- CaAu2Al (Pnma, No. 62): r²SCAN, from the Fermi surface ⟨ω_p⟩ 3.88 eV
- Fe3AlSi2 (P4/mmm, No. 123), (103) face, no spin: r²SCAN workfunction 4.84 eV
- BiMoO4 (P-1): r²SCAN largest local moment 0.43 μB, saturation magnetisation μ_0M_s 0.00 T, E(lowest non-FM order) − E(FM) -8 meV per magnetic atom
- hexagonal zinc telluride (P63mc, No. 186), temperature: 300: r²SCAN+rVV10 lattice contribution to the thermal conductivity at 300 K, maximized over direction (Boltzmann equation, r2SCAN functional) 17.34 W/m·K, direction-averaged phonon thermal conductivity of the isotopically pure crystal at 300 K from the Boltzmann transport equation with r2SCAN 17.70 W/m·K, four-phonon contribution to the total scattering rate of heat-carrying phonons at 300 K (BTE, r2SCAN) 22.0 %, mean free path above which phonons carry half of the heat at 300 K (Boltzmann transport, r²SCAN) 331.2 nm, BTE-calculated LTC along the a axis at 300 K using r2SCAN 16.97 W/m·K, lattice thermal cond. κ_latt ∥ b (T = 300 K, r2SCAN, Boltzmann eq.) 16.97 W/m·K [experiment: ZnTe (F-43m): thermal conductivity = 18 W/(m K) (300 K)]
- LiBeAs (P4/nmm), bands: hse06, direction: fastest, kelvin: 300, field: 100, length: 50, screening: 0.0133: ensemble Monte Carlo (on r²SCAN's valleys corrected by HSE06, with an input set by hand) (remark: with an input chosen by hand) μ_e along the field (Monte Carlo) 1200 cm2/V·s
- NiIrSi (F-43m, No. 216), (331) face, no spin: r²SCAN surface energy per unit area 2.27 J/m^2
- C4N6 (Cmce), (100) surface: r²SCAN surface energy per unit area 0.04 J/m^2
- Mg2Ge2As3P (C2, No. 5): r²SCAN lattice contribution to the thermal conductivity at 300 K, maximized over direction (Boltzmann equation, r2SCAN functional) 15.42 W/m·K